Formula & Space group & Method & V/N [A^3/atom] & experiment \\
\hline
cubic KBH$_4$ & #216 & WC & 11.6 & KBH4 (P42/nmc): volume = 12.01 Å³/atom (diffraction) \\